{"formula": "CuNiGe₃O₈", "sg": "Cm", "case": "-2.25% (100) biaxial strain, out-of-plane dimension fixed", "xc": "r²SCAN+rVV10", "computed band gap [eV]": 1.15}
{"formula": "Cd5ZnSeS3Te2", "sg": "Cm", "xc": "HSE06", "computed band gap [eV]": 1.35}
{"formula": "Cs₂AgAlCl₆", "sg": "Fm-3m", "case": "in the Cs₂KAlCl₆ lattice", "xc": "r2SCAN", "computed band gap [eV]": 2.93}
{"formula": "MgCdSSe", "sg": "Pmm2", "xc": "AM05", "computed band gap [eV]": 1.63}
{"formula": "rock-salt CaO", "sg": "Fm-3m", "case": "+3% uniaxial strain along [110]", "xc": "HSE06", "computed band gap [eV]": 5.15, "measured": "unstrained CaO (Fm-3m): band gap 6.9 eV (direct, optical)"}
{"formula": "RbAgSiF₆", "sg": "P312", "xc": "MVS", "computed band gap [eV]": 4.15}
{"formula": "MgPt₅", "sg": "Cmmm", "xc": "HSE06", "computed band gap [eV]": 0.00}
{"formula": "HgZn₄Te₅", "sg": "P3m1", "xc": "DD-r²SCANH", "computed band gap [eV]": 1.38}
{"formula": "CaNi3ZnAl", "sg": "P2/m", "xc": "HSE06", "computed band gap [eV]": 0.00}
{"formula": "strontium zinc oxide (SrZnO₂)", "sg": "Cmcm", "xc": "B1WC", "computed band gap [eV]": 3.49, "measured": "SrZnO2 (Pnma): band gap 3.95 eV (nanostructure, optical absorption edge)"}
{"formula": "NaInRuH₆", "sg": "P312", "xc": "TASK", "computed band gap [eV]": 2.94}
{"formula": "SbNS₂Cl₆", "sg": "Immm", "case": "under 1 GPa", "xc": "HSE06+D3", "computed band gap [eV]": 2.80}
{"formula": "RuCoAl₂", "sg": "Cmmm", "xc": "HSE06", "computed band gap [eV]": 0.00}
{"formula": "rock-salt InN", "sg": "Fm-3m", "case": "+2.25% shear strain between [110] and [001]", "xc": "HSE06", "computed band gap [eV]": 0.99, "measured": "unstrained InN (P63mc): band gap 0.7 eV (300 K, direct)"}
{"formula": "InAl₃Sb₄", "sg": "Pmm2", "case": "+1.6% [100] uniaxial strain, lateral dimensions fixed", "xc": "PBE0", "computed band gap [eV]": 2.02}
{"formula": "AgMg₂GaO₄", "sg": "I-42m", "case": "under +3.38% shear between [001] and [100]", "xc": "SOGGA", "computed band gap [eV]": 0.75}